DFT results

Calculations on In₂AlAs₃ [Pm] (+1.2% uniaxial strain along [100]) with PBE (remark: doubtful: the gap is so narrow that the bands may be inverted) yield a hole mass (harmonic mean over directions) of 0.047 m_e.

With Stillinger-Weber (force field), we obtain for ordered Hg₀.₅Zn₀.₅Te [P3m1] a volume of 31 Å³/atom.

With PET-OMat-S (machine-learned potential), we obtain for ScPtCu₄ [F4̄3m] a volume of 14 Å³/atom.

With PBEsol+U, we obtain for spinel CdCr₂S₄ (no spin) (remark: doubtful: it includes the strain energy of another functional's geometry) an energy relative to the ferromagnetic start of 2568 meV per Cr atom.

Calculations on Li₂AgPb [F4̄3m] with PET-OMat-S (machine-learned potential) yield a lowest optical phonon at the zone centre (negative if imaginary) of 102.2 cm⁻¹.

Calculations on Hf₂S₂SeTe [Pm] (-1% uniaxial strain along [010]) with PBE+D3(BJ) yield a lattice constant a of 6.262 Å, a lattice constant b of 3.537 Å, a lattice constant c of 13.00 Å, a density of 7.242 g/cm³, a mean distance to the nearest neighbour of 2.595 Å and a shortest distance from Te to its first shell of neighbours of 2.836 Å.

Calculations on Hf5S6Se4 [Cm] (-1% biaxial strain in the (001) plane) with PBE+D3(BJ) yield a longest distance from Hf to its first shell of neighbours of 2.665 Å and a strain normal to the (001) plane of 0.386 %.

Measurements on YCrO3 (Pnma) find an ordered moment of 2.45 μB (orthorhombic perovskite, for Cr, 12 K, neutron powder diffraction). Calculations on orthorhombic YCrO₃ with PBEsol (remark: not the ground state) yield a largest spin moment on one atom of 2.985 μB.

With PBEsol, we obtain for WCrO6 [P21] a volume of 13 Å³/atom.

When Ti (P63/mmc) is measured, the volume is 17.66 Å³/atom (diffraction). With PBEsol, we obtain for face-centered cubic Ti a volume of 17 Å³/atom.

With MACE-MPA-0 (machine-learned potential), we obtain for ordered Ge₀.₉Si₀.₁ [R3m] (+2% uniaxial strain along [11-20]) an energy relative to the unstrained cell of 3.123 meV/atom and a uniaxial stress, positive in tension of 2.139 GPa.

Calculations on AlB₃As₄ [Imm2] with LDA (remark: doubtful) yield a density of states within about 0.2 eV of the Fermi level of 0.065 states/eV per atom.

Calculations on gamma′-Fe₂Ni₂N (+2.4% biaxial strain in the (001) plane, other dimensions held) with PBE yield a net magnetic moment of 1.3 μB/atom.

With LAK, we obtain for Li2MnV3O8 [R3m] a largest spin moment on one atom of 4.279 μB.

Calculations on ordered Ta₀.₅Nb₀.₅C [P6̄] with PET-OMAD-S (machine-learned potential) yield a lowest optical phonon at the zone centre (negative if imaginary) of 110.1 cm⁻¹.

With PBEsol, we obtain for Ba6SiGeO10 [I-42m] (+0.5% biaxial strain in the (110) plane) a volume of 17 Å³/atom.

Calculations on K2TeBrF6 [Fm-3m] with SevenNet-0 (machine-learned potential) (remark: without LO-TO splitting) yield a highest zone-center phonon frequency of 415 cm-1.

With PBEsol, we obtain for ordered CoGe₀.₂₅Si₀.₇₅ [Pm] (on the lattice of Pt4GeSi3) a mean distance to the nearest neighbour of 2.412 Å and a mean distance from the Co site to its 10 nearest neighbours of 2.699 Å.

With r2SCAN, we obtain for InSbSe₃ [R3m] (at 8 GPa) a density of states within about 0.2 eV of the Fermi level of 0.338 states/eV per atom.

Calculations on Sn₂GeSeTe₂ [P3m1] (+1% biaxial strain in the (0001) plane) with PBEsol yield a calculated band gap of 0.2 eV.

With PBEsol, we obtain for MnFePtPd [Pmmm] (remark: not the ground state) a density of states within about 0.2 eV of the Fermi level of 1.060 states/eV per atom, a spin polarisation near the Fermi level of -55.38 % and a largest spin moment on one atom of 3.537 μB.

Calculations on CuInBi [I4mm] with LDA (remark: doubtful) yield a density of states within about 0.2 eV of the Fermi level of 0.407 states/eV per atom and a mean Fermi velocity of 8.581 10⁵ m/s.

With LDA, we obtain for ordered Mg₀.₂₅Cd₀.₇₅Te [P3m1] (+1% uniaxial strain along [11-20]) a volume of 33 Å³/atom.

Calculations on ordered Hf₀.₇₅Ti₀.₂₅O₂ [I4̄2m] with r2SCAN yield a calculated band gap of 3.7 eV.

With r2SCAN, we obtain for Cs₂GeCl₆ [Fm3̄m] a calculated band gap of 2.7 eV.

With TPSS, we obtain for YAl₅N₆ [C2/m] a hole mass (harmonic mean over directions) of 0.512 m_e.

With PET-OMat-S (machine-learned potential), we obtain for ordered NaCl₀.₈Br₀.₂ [R3̄m] (-1.5% biaxial strain in the (0001) plane) a volume of 24 Å³/atom.

With PBE+D3(BJ), we obtain for WPtS₄ [P6̄m2] (+2% biaxial strain in the (0001) plane) a lattice constant a of 3.310 Å, a lattice constant c of 11.71 Å, a density of 7.576 g/cm³, a mean distance to the nearest neighbour of 2.430 Å, a shortest distance from W to its first shell of neighbours of 2.444 Å and a longest distance from W to its first shell of neighbours of 2.444 Å.

Calculations on YAlN₂ [C2/m] with PBEsol yield a bulk modulus of 141 GPa.

Calculations on Ti₂NbVS₈ [Pmmm] (+1.5% shear strain between [010] and [100]) with PBE yield a net magnetic moment of 0.1 μB/atom.

When unstrained GaS (P63/mmc) is measured, the band gap is 2.55 eV (derivative of transmittance and reflectance spectra). With HSE06@PBE, we obtain for β-GaS [P6₃/mmc] (-2.25% biaxial strain in the (0001) plane) a calculated band gap of 2.4 eV.

As measured, SiC (P63mc) has a band gap of 3.0 eV (6H, 300 K). With PBE+D3, we obtain for 6H-SiC (started as P63mc) a calculated band gap of 2.3 eV.